Task: estimate the DFT-PBEsol result for a neutral Ba vacancy (12-fold site) in Ba3Ti2S7 in I4/mmm (24-atom cell, from the pure elements) (remark: doubtful: the cell's symmetry or starting geometry may have kept it from a lower structure).
Answer: formation energy 6.80 eV

Q: What does DFT-PBEsol give for Pb substituting for Ga in CdGaSbS in R3m (1 in 7)?
A: The calculated electronic gap between occupied and empty levels is 0.000 eV.

Q: What does DFT-PBEsol give for the (100) surface of orthorhombic Mn2LaSiN in Cmcm (3.8 Å thick) (remark: not the ground state; doubtful)?
A: The spin polarization around the Fermi energy is -38.97 %.

Q: What does WC give for the (11-20) surface of RbLaS2 in R-3m (8.5 Å film)?
A: The conduction band minimum below the vacuum level is 1.58 eV.

Task: estimate the DFT (r2SCAN) result for neutral Mg_{Y} in cubic AuYMg2 in F-43m (32-atom host supercell).
Answer: average displacement of first-nearest-neighbor atoms away from the defect site -0.139 Å and maximum atomic displacement in the host lattice 0.210 Å

Q: What does DFT (r2SCAN) give for a neutral Zn vacancy (2-fold site) in Zn3In2Ge3N8 in Cmm2 (32-atom cell, from the pure elements) (remark: doubtful: the cell, or its vacuum, may be too small for this result)?
A: The formation energy is 2.84 eV.

Task: estimate the DFT-PBEsol result for P_{S} in rhombohedral HgGe2S2 in R-3m (substituted fraction x = 1/14).
Answer: energy of substitution 0.43 eV

Q: What does DFT (LDA) give for Bi_{Sn} in hexagonal Sn3Y2La3 in P6_3/mcm (substituted fraction x = 1/12)?
A: The electronic density of states near the Fermi level (within about 0.4 eV) is 0.963 states/eV per atom.

Task: estimate the DFT (LDA) result for a (100) thin film of Zn2BeTe3 (parent-cubic {110} orientation, thickness of about 8 Å, with replacement of the outermost tellurium by selenium).
Answer: ionization energy 5.64 eV

Task: estimate the r2SCAN+rVV10 result for Sr4Pt2Au in R-3m (remark: doubtful: it includes the strain energy of another functional's geometry).
Answer: heat of formation -0.73 eV per atom

Task: estimate the AM05 result for the (100) surface of monoclinic TiLaO3 in C2/m (13.1 Å thick) (remark: doubtful: it includes the strain energy of another functional's geometry).
Answer: surface energy γ 0.53 J/m²

Task: estimate the DFT (r2SCAN) result for the (010) surface of La2NiAgZn in P21/m (4.5 Å film).
Answer: mean nearest-neighbour (NN) spacing 2.527 Å, z_max − z_min of the slab's atomic positions 2.403 Å and shortest interatomic contact 2.339 Å

Q: What does DFT (r2SCAN) give for a (001) thin film of InPdMg3 (about 9 Å thick, orientation given in the ordered crystal's axes, with thallium in place of the outermost indium)?
A: The calculated Eg is 0.00 eV.

Task: estimate the hybrid DFT (HSE06) result for the (100) surface of orthorhombic GaMgNO in Pca2_1 (5.6 Å thick).
Answer: conduction band minimum below the vacuum level 2.81 eV

Q: What does PBEsol+DMFT give for the (11-20) surface of hexagonal Cr4GeC2As in P-6m2 (7.3 Å thick)?
A: The largest lasting magnetic moment of any d shell in the paramagnetic regime is 1.374 Bohr magnetons, the largest instantaneous d-shell magnetic moment is 2.375 Bohr magnetons and the quasiparticle mass renormalization is 1.861.

Task: estimate the DFT-PBEsol result for tetragonal Ni2PtRh in I-4m2.
Answer: electronic density of states near the Fermi level (within about 0.2 eV) 1.754 states/eV per atom, average Fermi velocity 2.219 10⁵ m/s, spin polarization around the Fermi energy 2.54 % and largest on-site spin moment 0.500 Bohr magnetons

Q: What does HSE12+SOC give for LiMgRh2Zn2 in P1?
A: The calculated Eg is 0.00 eV.

Q: What does DFT-PBEsol give for neutral P_{As} in trigonal In4P3As in P3m1 (32-atom host supercell)?
A: The calculated maximum bandgap in the neighbourhood of the Fermi energy is 0.344 eV and the calculated electronic gap between occupied and empty levels is 0.344 eV.

Q: What does DFT-PBEsol give for the (100) surface of tetragonal CoHf2Ge2 in P4/mbm (12.4 Å thick)?
A: The surface energy γ is 1.92 J/m².

Task: estimate the DFT (r2SCAN) result for the (100) surface of tetragonal Al5CuNi2Ti2 in P4/mbm (4.3 Å thick).
Answer: mean nearest-neighbour (NN) spacing 2.396 Å, z_max − z_min of the slab's atomic positions 3.018 Å and shortest interatomic contact 2.270 Å

Task: estimate the SevenNet-l3i5 (machine-learned potential) result for the (010) surface of orthorhombic IrFe5 in Cmmm (8.6 Å thick).
Answer: surface energy γ 3.53 J/m²

Task: estimate the GAM result for Ca_{Nb} in ferroelectric NbLiO3 (substituted fraction x = 1/8).
Answer: total magnetic moment per cell 2.999 Bohr magnetons and largest on-site spin moment 0.670 Bohr magnetons

Task: estimate the DFT-PBEsol result for tetragonal Rh4V3Ti in I4/mmm.
Answer: heat of formation -0.44 eV per atom

Q: What does GFN1-xTB (tight binding) give for a neutral F interstitial in TiPt3Se8 in P-3m1 (36-atom cell)?
A: The electronic density of states near the Fermi level (within about 0.4 eV) is 0.392 states/eV per atom.

Q: What does DFT (r2SCAN) give for α-PbO2-type GeO2 in Pbcn?
A: The atomic volume is 9.1 Å³/atom.
Experimentally, GeO2 (P42/mnm) has a volume of 9.22 Å³/atom (diffraction).

Task: estimate the r2SCAN+D3(BJ) result for monoclinic TaSn2TiSe3S5 in Pm.
Answer: heat of formation -0.86 eV per atom

Q: What does CHGNet 0.3.0 (machine-learned potential) give for trigonal Al2TbGe2 in P-3m1?
A: The atomic volume is 21.2 Å³/atom.
In experiments on it, the volume is 20.72 Å³/atom (diffraction).

Q: What does DFT (LDA) give for the (100) surface of tetragonal Al3B2As5 in I-4m2 (7.4 Å thick)?
A: The ionization energy is 4.86 eV.

Task: estimate the rMS-RPBEl result for monoclinic Au4Y in C2/m.
Answer: calculated Eg 0.00 eV

Q: What does r2SCAN+SOC give for Hg_{Ga} in monoclinic Ga2Cu2SeTe3 in C2 (substituted fraction x = 1/8) (remark: doubtful: it includes the strain energy of another functional's geometry)?
A: The energy of substitution is 0.80 eV.

Q: What does DFT-PBEsol give for tetragonal NiFe8 in I4/mmm?
A: The electronic density of states near the Fermi level (within about 0.2 eV) is 1.046 states/eV per atom, the spin polarization around the Fermi energy is -6.66 %, the shear modulus (VRH average) is 83.62 GPa, the Hill Young's modulus EH is 218.1 GPa, the elastic stiffness constant C11 is 258.1 GPa and the elastic stiffness constant C12 is 143.7 GPa.

Task: estimate the DFT (r2SCAN) result for Co_{P} in wurtzite-derived Mg2PN3 (substituted fraction x = 1/6) (remark: doubtful).
Answer: energy of substitution 5.27 eV